Simulation summary

* monoclinic Cu2InGaSe2Te2 [C2], -1.5% biaxial strain parallel to (001): DFT (r2SCAN) calculated VBM–CBM gap 0.32 eV
* monoclinic Cd2Zn2Se3Te [Pm]: WC calculated VBM–CBM gap 0.54 eV
* monoclinic Cs2Au2Zn2TeSe3 [Cm]: DFT (PBEsol) static relative permittivity 11.2
* cubic ordered InSb0.25As0.75 [Pm-3m]: PET-OMAD-S (machine-learned potential) volume 23.9 Å³ per atom
* Ti2Zn2InGa [P-6m2]: DFT (r2SCAN) (remark: doubtful) intrinsic resistivity at 300 K 43.9 micro-ohm cm
* tetragonal YSc2Ga2N5 [I4/mmm]: DFT (PBEsol) (remark: without LO-TO splitting) ω_max(Γ) 687 cm^-1
* rock-salt NaF [Fm-3m], -3% biaxial strain in the (111) plane: DFT (LDA) energy relative to the unstrained structure 8.304 meV per atom, average in-plane stress (tensile positive) -3.497 GPa
* CaPdRuSi2 [I-4m2]: DFT (PBEsol) bulk modulus B 131 GPa
* trigonal Tl2Ga2S3Te [P3m1], P = 2 GPa: DFT (r2SCAN) calculated direct band gap 0.352 eV
* Ti3AlC2 [P63/mmc]: HISS density of states within about 0.4 eV of the Fermi energy 0.216 states/eV per atom
* monoclinic Na2CaHfTe4 [P2/m], under biaxial strain of -2.4% in the (001) plane, other dimensions fixed: PET-OMAD-S (machine-learned potential) lowest zone-center optical phonon frequency (negative if imaginary) 46.28 cm^-1
* Ruddlesden-Popper barium orthostannate, +0.8% biaxial strain parallel to (001): DFT (r2SCAN) volume 16.6 Å³ per atom [observed: unstrained Ba2SnO4 (I4/mmm): volume 16.17 Å³/atom (diffraction)]
* rhombohedral Zr2B [R3m]: DFT (r2SCAN) ρ0λ along c 41.85 10⁻¹⁶ Ω m²
* tetragonal CuGaCl4 [I-4], +2% biaxial strain parallel to (001): DFT (r2SCAN) volume 25.8 Å³ per atom [observed: unstrained CuGaCl4 (P-42c): volume 24.90 Å³/atom (288 K, diffraction)]
* monoclinic carbon diselenide [C2/c]: rVV10 volume 28.4 Å³ per atom
* monoclinic Sr2CaPbTe4 [P2/m]: hybrid DFT (HSE06) formation enthalpy -1.54 eV atom⁻¹
* orthorhombic TaZrWSi6 [Fmm2]: hybrid DFT (HSE06) (remark: doubtful: it includes the strain energy of another functional's geometry) formation enthalpy -0.37 eV atom⁻¹
* Mg2Zn3Se3TeS [Cm]: ωB97X calculated direct band gap 6.823 eV
* Al2B3P4Sb [R3m]: SevenNet-l3i5 (machine-learned potential) (remark: without LO-TO splitting) ω_max(Γ) 783 cm^-1
* Zr4CO3 [Pm-3m]: DFT (r2SCAN) crystal density 7.212 g/cm³, average nearest-neighbour interatomic distance 2.304 angstrom, lattice parameter a 4.608 angstrom, average distance from C to its 6 nearest neighbors 2.304 angstrom, average distance from O to its 6 nearest neighbors 2.304 angstrom
* orthorhombic BaNiO2 [Cmcm], +1.2% [001]/[010] shear strain: DFT (r2SCAN) (remark: without LO-TO splitting) ω_max(Γ) 604 cm^-1
* trigonal HfNbSi2C4 [P3m1], -1.5% biaxial strain parallel to (0001): MACE-MPA-0 (machine-learned potential) energy relative to the unstrained structure 5.154 meV per atom, average in-plane stress (tensile positive) -4.305 GPa
* MgAuCu2 [I4/mmm]: TPSS volume 14.5 Å³ per atom
* orthorhombic SrAg2SnGe [Imm2]: r²SCAN+SOC (remark: doubtful: it includes the strain energy of another functional's geometry) formation enthalpy -0.34 eV atom⁻¹
* orthorhombic AlB4N5 [Imm2]: PET-OMat-S+D3(BJ) (machine-learned potential) formation enthalpy -1.21 eV atom⁻¹
* hexagonal Sr2In2PAs [P-6m2]: DFT (r2SCAN) volume 28.6 Å³ per atom
* tetragonal TiPt4Al3 [I4/mmm]: DFT (r2SCAN) crystal density 12.75 g/cm³, average nearest-neighbour interatomic distance 2.687 angstrom, lattice parameter a 4.584 angstrom, unit-cell parameter c 11.27 angstrom, ⟨dNN⟩ (Pt site, 14-fold coordination) 2.866 angstrom
* trigonal SrBe2P2 [P-3m1]: DFT (r2SCAN) lattice parameter a 3.816 angstrom, unit-cell parameter c 6.921 angstrom, crystal density 3.188 g/cm³, average nearest-neighbour interatomic distance 2.386 angstrom
* tetragonal zirconium germanate [I4_1/amd]: hybrid DFT (HSE06) calculated VBM–CBM gap 6.31 eV
* trigonal MgDyAlPb2 [P3m1]: LDA (VWN) magnetization M 0.93 Bohr magnetons per atom
* orthorhombic VMoPtNi [Pmmm]: DFT (r2SCAN) formation enthalpy -0.29 eV atom⁻¹
* tetragonal ordered LiCl0.5Br0.5 [I-42d]: DFT (PBEsol) volume 22.2 Å³ per atom